{"formula": "Al₂In₄As₅Sb", "sg": "P1", "xc": "mBJ", "direction-averaged hole mass mh (harmonic mean) [m_e]": 0.166}
{"formula": "NbMo2ReS8", "sg": "P3m1", "case": "-1.5% biaxial strain in the (0001) plane", "xc": "rev-vdW-DF2", "remark": "doubtful", "maximum atom-resolved spin moment [μB]": 0.152}
{"formula": "wurtzite SiGe", "case": "uniaxial strain ε = +2.4% along [112̄0]", "xc": "DFT-LDA", "minimum optical phonon frequency ω_min at the Γ point (imaginary modes negative) [cm-1]": 70.60}
{"formula": "Si7C4Ge3", "sg": "Imm2", "case": "-3.6% biaxial strain in the (001) plane", "xc": "DFT-LDA", "atomic volume [Å^3/atom]": 12.9}
{"formula": "Mg₅S₄Te", "sg": "R3̄m", "xc": "DFT-LDA", "enthalpy of formation [eV per atom]": -1.33}
{"formula": "Co₄MoAl", "sg": "F4̄3m", "xc": "EAM (force field)", "atomic volume [Å^3/atom]": 13.3}
{"formula": "1T-SnSe₂", "sg": "P3̄m1", "xc": "PET-OMat-S+D3(BJ) (machine-learned potential)", "remark": "without LO-TO splitting", "highest-frequency Γ mode without LO–TO splitting [cm-1]": 247}
{"formula": "In3GaSb2As2", "sg": "P-4m2", "xc": "r2SCAN meta-GGA", "bulk modulus B0 [GPa]": 52}
{"formula": "AgCuPdAl", "sg": "F-43m", "case": "on the lattice of AgCuPdSn", "xc": "PET-MAD-S 1.6 (machine-learned potential)", "elastic stiffness coefficient c11 [GPa]": 62.04, "elastic stiffness coefficient c12 [GPa]": 65.99, "elastic stiffness coefficient c44 [GPa]": 42.33}
{"formula": "CoAgLiF₄", "sg": "P2", "xc": "r2SCAN meta-GGA", "maximum atom-resolved spin moment [μB]": 2.760}
{"formula": "CuCdSSe", "sg": "Pmm2", "xc": "MACE-MPA-0 (machine-learned potential)", "GH [GPa]": 13.52, "aggregate Young's modulus Y (VRH) [GPa]": 37.46, "Poisson's ratio from the Hill-averaged bulk and shear moduli": 0.385, "polycrystalline longitudinal sound velocity [km/s]": 3.769, "shear sound speed (polycrystalline) [km/s]": 1.629, "elastic Debye temperature θD [K]": 191.6}
{"formula": "Co₆Nb₇ mu phase", "case": "+3% (0001) biaxial strain", "xc": "GGA-PBE", "strain perpendicular to the (0001) plane [%]": -2.264}
{"formula": "cubic perovskite MoCaO₃", "sg": "Pm3̄m", "case": "under an applied pressure of 3 GPa", "xc": "PET-OMAD-S (machine-learned potential)", "atomic volume [Å^3/atom]": 11.8, "experiment": "MoCaO3 (Pnma) at ambient pressure: volume 11.84 Å³/atom (diffraction)"}
{"formula": "Ti₂ZrPb₃O₉", "sg": "Pm", "case": "under uniaxial strain of -1.5% in the [010] direction, other dimensions fixed", "xc": "HSE06 hybrid DFT", "calculated minimum direct energy gap [eV]": 3.521}
{"formula": "α-Co", "xc": "GGA-PBE", "remark": "without LO-TO splitting", "highest-frequency Γ mode without LO–TO splitting [cm-1]": 236}
{"formula": "GaIn₃Se₄", "sg": "P3m1", "xc": "PET-OMAD-S+D3(BJ) (machine-learned potential)", "atomic volume [Å^3/atom]": 26.3}
{"formula": "alpha-LiIO₃", "xc": "HSE06 hybrid DFT", "calculated bandgap [eV]": 4.67, "experiment": "band gap 4.37 eV (room-temperature experimental gap)"}
{"formula": "ZnTe", "sg": "P6₄22", "xc": "MACE-MPA-0 (machine-learned potential)", "atomic volume [Å^3/atom]": 26.6, "experiment": "ZnTe (F-43m): volume 28.22 Å³/atom (diffraction)"}
{"formula": "rock-salt SrO", "sg": "Fm3̄m", "xc": "GW (G0W0 from PBE)", "calculated bandgap [eV]": 4.95, "experiment": "band gap 5.7 eV"}
{"formula": "orthorhombic SiS₂", "xc": "PBE+D3(BJ)", "minimum optical phonon frequency ω_min at the Γ point (imaginary modes negative) [cm-1]": 83.70, "mean electronic dielectric constant ε∞": 4.275, "zero-frequency electronic refractive index (directional average)": 2.067}
{"formula": "ZnCdSiO₄", "sg": "Pmma", "xc": "MACE-MPA-0+D3(BJ) (machine-learned potential)", "remark": "without LO-TO splitting", "highest-frequency Γ mode without LO–TO splitting [cm-1]": 875}
{"formula": "wurtzite ZnS", "sg": "P6₃mc", "case": "starting from the wurtzite structure", "xc": "r2SCAN meta-GGA", "minimum optical phonon frequency ω_min at the Γ point (imaginary modes negative) [cm-1]": 71.87, "mean electronic dielectric constant ε∞": 5.381, "zero-frequency electronic refractive index (directional average)": 2.320, "optical birefringence (extraordinary minus ordinary)": 0.024, "experiment": "ZnS (sphalerite, F-43m): electronic permittivity 5.2, refractive index 2.35 (at 589 nm); ZnS (wurtzite, P63mc): size of the birefringence 0.02"}
{"formula": "SnSiC₂", "sg": "P6₃mc", "case": "uniaxial strain ε = +1.5% along [112̄0]", "xc": "GW (G0W0 from PBE)", "calculated bandgap [eV]": 2.05}
{"formula": "TiNbTaN₃", "sg": "P6̄m2", "case": "under uniaxial strain of +2% in the [112̄0] direction, other dimensions fixed", "xc": "GGA-PBE", "DOS within ~0.4 eV of EF [states/eV per atom]": 0.374, "strain energy [meV atom⁻¹]": 7.055, "uniaxial stress (tension positive) [GPa]": 10.78}
{"formula": "SnZrS₃Se", "sg": "P3m1", "xc": "PBE0", "calculated minimum direct energy gap [eV]": 2.695}
{"formula": "LiLa4AuO8", "sg": "Cmmm", "case": "+4.5% uniaxial strain along [001], other dimensions held", "xc": "GGA-PBE", "effective mass of electrons [m_e]": 1.19}
{"formula": "Sc₂C₂IBr", "case": "2D sheet", "xc": "MACE-MPA-0 (machine-learned potential)", "enthalpy of formation [eV per atom]": -1.00}
{"formula": "Co₂Ru", "sg": "P3̄m1", "xc": "GGA-PBEsol", "remark": "not the ground state", "enthalpy of formation [eV per atom]": 0.19}
{"formula": "CuSbS₂", "sg": "Amm2", "xc": "PET-OMAD-S (machine-learned potential)", "atomic volume [Å^3/atom]": 18.4, "experiment": "CuSbS2 (Pnma): volume 20.70 Å³/atom (diffraction)"}
{"formula": "ZnGePAs", "sg": "R3m", "case": "+2% (0001) biaxial strain", "xc": "vdW-DF-cx", "DOS within ~0.2 eV of EF [states/eV per atom]": 0.230, "Fermi velocity averaged over the Fermi surface [10⁵ m/s]": 4.162}
{"formula": "PbHfCO", "sg": "P3m1", "case": "at 6 GPa", "xc": "rev-vdW-DF2", "remark": "doubtful", "length of lattice vector a [angstrom]": 3.533, "c-axis lattice parameter [angstrom]": 6.441, "shortest O nearest-neighbour distance [angstrom]": 1.973, "longest O bond length in the first coordination shell [angstrom]": 1.973}
{"formula": "Cs2GeI6", "sg": "Fm-3m", "case": "-3.6% uniaxial strain along [110]", "xc": "SevenNet-0 (machine-learned potential)", "minimum optical phonon frequency ω_min at the Γ point (imaginary modes negative) [cm-1]": 14.58}